HSE06 gives the yttrium gold germanide YAuGe (space group No. 189) a theoretical band gap of 0.00 eV. Experimentally, YAuGe (P63mc) has a band gap of 0 eV (a metal, no gap).

HSE06 predicts that Au5ZnBi intermetallic (space group No. 123) has a theoretical band gap of 0.00 eV.

r2SCAN+rVV10 gives C8H7O9Tb (space group No. 2) a distance to the next valence band of 0.00 eV.

r2SCAN+U predicts that the manganese chromium ruthenium oxide MnCr2RuO8 (space group No. 65) has a largest spin moment within a sphere of 2.64 μB.

r2SCAN gives the hafnium tantalum boride HfTaB4 (space group No. 191) a reflectance (450 nm) of 44 %, a reflectance (550 nm) of 57 %, a reflectance (633 nm) of 61 % and a reflectance (650 nm) of 62 %.

r2SCAN+rVV10 predicts that Na5OI2Br (space group Immm) has an electron effective mass of 0.34 m_e.

r2SCAN predicts that MoRh5Zn4 intermetallic (space group No. 123) has an electrons per atom (filled shells, Mo 4d) of 5.0, a band centre from the Fermi level (filled shells, Mo 4d) of -2.77 eV, an electrons per atom (filled shells, Rh 4d) of 8.6, a band centre from the Fermi level (filled shells, Rh 4d) of -2.33 eV, an electrons per atom (filled shells, Zn 3d) of 10 and a band centre from the Fermi level (filled shells, Zn 3d) of -6.86 eV.

r2SCAN predicts that Ti2NiAl3 intermetallic (space group No. 194) has a nearest neighbours (Ni–Al) of 2.46 Å and a nearest neighbours (Ti–Al) of 2.88 Å.

r2SCAN predicts that the vanadium palladium antimonide V6PdSb (space group No. 200) has a formation energy of -0.16 eV/atom.

r2SCAN gives ScZr2Ru5Si2 (space group P4/mbm) a permittivity at 633 nm (ε1) of 11 and a permittivity at 633 nm (ε2) of 25.

r2SCAN predicts that MgHfIr4Zn2 intermetallic (space group No. 123) has a states at the Fermi level per eV per atom of its element (Hf 5d) of 0.28, a states at the Fermi level per eV per atom of its element (Ir 5d) of 0.36 and a states at the Fermi level per eV per atom of its element (Zn 3d) of 0.014.

r2SCAN+rVV10 shifted to the HSE06 gap gives C7H9FO2 (space group No. 15) a refractive index at long wavelengths of 1.76, an electronic permittivity of 3.08, a refractive index at 589 nm of 1.84, a birefringence at long wavelengths of 0.530, a birefringence at 589 nm of 0.685 and an onset of direct absorption at 1 per μm of 3.57 eV.